{"compound": "ordered La₅Sn₃I₀.₅Cl₀.₅", "space_group": "P-31m, trigonal", "method": "LDA", "calculated band-gap energy [eV]": 0.0}
{"compound": "NaCl-type ThSb", "system": "(001)-oriented surface, 9.4 Å film", "method": "GGA-PBEsol", "calculated band-gap energy [eV]": 0.0}
{"compound": "Ti₅ZrN₆", "space_group": "C2/m, monoclinic", "method": "r²SCAN+rVV10", "calculated band-gap energy [eV]": 0.0}
{"compound": "SnGeSi4", "space_group": "Imm2", "method": "HSE", "calculated band-gap energy [eV]": 1.0}
{"compound": "TiSnO4", "system": "(010) film, about 10 Å thick ({110} on the underlying tetragonal axes), with S for the outermost O", "method": "RPBE+U", "calculated band-gap energy [eV]": 0.0}
{"compound": "GeSb₂Te₄", "space_group": "R3m, rhombohedral", "system": "two-dimensional structure, 1 layer", "method": "rev-vdW-DF2", "calculated band-gap energy [eV]": 0.4}
{"compound": "CrSr₃N₃", "space_group": "P6₃/m, hexagonal", "method": "LDA", "calculated band-gap energy [eV]": 0.0}
{"compound": "Mo₂CSi", "space_group": "Pmn2₁, orthorhombic", "system": "(100)-oriented surface, 7.5 Å film", "method": "r²SCAN", "calculated band-gap energy [eV]": 0.0}
{"compound": "hexagonal diamond Si", "system": "(11-20)-oriented surface, 7.6 Å film, hydrogen-capped", "method": "HSE", "calculated band-gap energy [eV]": 2.4, "experiment": "bulk Si (4-layer polytype, P63/mmc): band gap = 1.2 eV (optical transmission)"}
{"compound": "BiCdO₂Br", "space_group": "P2₁/m, monoclinic", "system": "(010)-oriented surface, 8.4 Å film", "method": "GGA-PBEsol", "calculated band-gap energy [eV]": 2.8, "experiment": "BiCdO2Br (alloy, I4/mmm): band gap = 2.76 eV (nanostructure, diffuse reflectance)"}
{"compound": "Mg3AlScO6", "space_group": "Cm", "method": "B3LYP", "calculated band-gap energy [eV]": 4.8}
{"compound": "ThNa₂F₆", "space_group": "P-62m, hexagonal", "method": "r²SCAN", "calculated band-gap energy [eV]": 7.3}
{"compound": "ZrGeO4", "space_group": "I-4m2", "system": "(100) surface, 7.6 Å film", "method": "HSE", "calculated band-gap energy [eV]": 4.5}
{"compound": "Fe3Ni5B4", "space_group": "Pm", "method": "r²SCAN", "calculated band-gap energy [eV]": 0.0}
{"compound": "ordered Al₀.₅In₀.₂₅Ga₀.₂₅Te₀.₇₅Se₀.₂₅", "space_group": "Immm, orthorhombic", "system": "(010)-oriented surface, 5.8 Å film", "method": "GGA-PBEsol", "calculated band-gap energy [eV]": 0.0}
{"compound": "ordered HfS₁.₅Se₀.₅", "space_group": "Cm, monoclinic", "system": "two-dimensional structure, 1 layer", "method": "r²SCAN+D3(BJ)", "calculated band-gap energy [eV]": 1.3}